Calculated properties

Formula  Space group  System  Theory  Remark  Result  measured
Sc<sub>3</sub>Zn<sub>2</sub>Ga  P-3m1, trigonal  Ti dopant on a Sc site (8-fold site), 1 out of 18  r2SCAN  -  lattice constant a 4.694 Å; lattice constant c 5.756 Å; mean distance from the doped site to its 8 nearest neighbours 2.767 Å; change in volume per atom -1.090 %  -
Co<sub>4</sub>Pt<sub>2</sub>Cu  R-3m, rhombohedral  -  PBEsol  -  transverse speed of sound in a polycrystal 2.898 km/s; elastic Debye temperature 417.8 K  -
Mo<sub>3</sub>Cr<sub>4</sub>(110)  I4/mmm, tetragonal  6.3 Å thick layer  HSE06  -  density of states within about 0.2 eV of the Fermi level 0.608 states/eV per atom  -
InGa<sub>6</sub>P<sub>5</sub>As<sub>2</sub>  R3m, rhombohedral  neutral Ga monovacancy (site 3 of 6), 42-atom supercell  r2SCAN  -  mean outward shift of the defect site's first shell of neighbours -0.578 Å; largest shift of a host atom 2.151 Å  -
TiW<sub>2</sub>(001)  I4/mmm, tetragonal  9.5 Å thick layer  LDA  doubtful: it includes the strain energy of another functional's geometry  surface energy 4.63 J/m²  -
MnAl<sub>6</sub>  Cmcm, orthorhombic  Ni dopant on an Al site (site 1 of 3), 1 out of 24  PBEsol  -  substitution energy -0.30 eV  -
YPt<sub>2</sub>Ge  P6<sub>3</sub>/mmc, hexagonal  neutral Pt monovacancy, 32-atom supercell  r2SCAN+SOC  -  density of states within about 0.4 eV of the Fermi level 0.394 states/eV per atom  -
CuZn2Al  I4/mmm  (100) surface, 3.8 Å film  PBEsol  -  surface energy 1.24 J/m²  -
CaBi<sub>2</sub>O<sub>4</sub>(110)  C2/m, monoclinic  13.3 Å thick layer  r2SCAN  -  surface energy 0.65 J/m²  -
BaBi<sub>2</sub>O<sub>6</sub>(11-20)  P-31m, trigonal  11.2 Å thick layer  N12-SX  -  ionization energy 8.08 eV  -
Hf<sub>2</sub>SnS<sub>3</sub>Se<sub>3</sub>  P3m1, trigonal  Al dopant on a Sn site, 1 out of 4  r2SCAN+D3(BJ)  -  substitution energy -0.56 eV  -
Ti2CrIr  Fm-3m  Ag substituting for Ir, 1 in 8  PBEsol  -  lattice constant a 6.076 Å; mean distance from the doped site to its 8 nearest neighbours 2.693 Å; change in volume per atom 0.704 %  -
TaMoFe4  P-3m1  (10-10) surface, 4.0 Å film  PBEsol+SOC  -  work function 4.42 eV  -
YRhZn  P31m  neutral Zn-on-Y antisite, 27-atom cell, from the pure elements  HSE06  doubtful: it includes the strain energy of another functional's geometry  formation energy 1.82 eV  -
V4HfTiO10  Amm2  neutral O vacancy (next to 2 Ti and 2 V), 48-atom cell  r2SCAN  -  net spin moment of the cell 24 μB; largest spin moment on one atom 1.614 μB  -
trirutile Ta<sub>2</sub>VO<sub>6</sub>  -  Li dopant on a vanadium site, 1 out of 4  PBEsol  not the ground state  net spin moment of the cell 8 μB; largest spin moment on one atom 1.868 μB  -
TlCuSe  P4/nmm, tetragonal  two-dimensional crystal, 2 ML  LDA  -  ionization energy 3.36 eV  -
Mg<sub>3</sub>AuAg<sub>2</sub>  P4/mmm, tetragonal  -  PBEsol  -  volume 17.5 Å³ per atom  -
GeS<sub>2</sub>O<sub>8</sub>  C2/m, monoclinic  N dopant on an O site (site 2 of 3), 1 out of 24  rVV10  -  net spin moment of the cell 1 μB; largest spin moment on one atom 0.496 μB  -
Rb<sub>2</sub>Cd<sub>2</sub>OSe<sub>2</sub>(010)  C2/m, monoclinic  4.3 Å thick layer  HSE06  -  surface energy 0.32 J/m²  -
Pd<sub>3</sub>Cu<sub>5</sub>  Cmmm, orthorhombic  -  r2SCAN  -  formation energy -0.11 eV per atom  -
TiVO3  P1  Zr substituting for Ti (site 3 of 4), 1 in 8  WC  not the ground state  density of states within about 0.4 eV of the Fermi level 0.545 states/eV per atom; spin polarisation near the Fermi level 21.47 %; net spin moment of the cell 14.07 μB; largest spin moment on one atom 1.930 μB  -
SrPdSb  I4<sub>1</sub>md, tetragonal  La dopant on a Sr site, 1 out of 10  vdW-DF3-opt1  doubtful: it includes the strain energy of another functional's geometry  substitution energy -0.54 eV  -
MgZrRuRh  P4mm, tetragonal  Li dopant on a Mg site, 1 out of 8  HSE06  -  substitution energy 1.19 eV  -
Ni<sub>5</sub>Co<sub>6</sub>  C2/m, monoclinic  -  PBEsol  -  density of states within about 0.4 eV of the Fermi level 1.133 states/eV per atom; spin polarisation near the Fermi level -63.03 %; largest spin moment on one atom 1.692 μB  -
M-YTaO4  C2/c  Sn substituting for Y, 1 in 4  r2SCAN  -  lattice constant a 6.958 Å; lattice constant b 10.99 Å; lattice constant c 5.030 Å; mean distance from the doped site to its 8 nearest neighbours 2.381 Å; change in volume per atom -0.127 %  -
cadmium oxide(0001)  P6<sub>3</sub>/m, hexagonal  5.6 Å thick layer  HSE06  -  electron affinity 4.00 eV  -
TaMo<sub>2</sub>N<sub>3</sub>(10-10)  P-31m, trigonal  4.3 Å thick layer  PBEsol  -  work function 4.04 eV  -
LiAg<sub>3</sub>Ru<sub>2</sub>O<sub>6</sub>  C2/m, monoclinic  -  r2SCAN  -  volume 12.2 Å³ per atom  volume 12.36 Å³/atom (298 K, diffraction)
hexagonal vanadium diboride  -  Lu dopant on a vanadium site, 1 out of 8  TM  -  density of states within about 0.4 eV of the Fermi level 0.381 states/eV per atom  -
CaZrP<sub>2</sub>  R3m, rhombohedral  -  PBEsol  -  elastic constant C13 57.87 GPa; elastic constant C33 155.5 GPa; elastic constant C44 52.72 GPa; Poisson's ratio (Hill average) 0.269; longitudinal speed of sound in a polycrystal 6.175 km/s; transverse speed of sound in a polycrystal 3.473 km/s  -
TiCu<sub>2</sub>Al  P4mm, tetragonal  Hf dopant on a Ti site (site 2 of 3), 1 out of 12  r2SCAN  -  density of states within about 0.4 eV of the Fermi level 0.425 states/eV per atom  -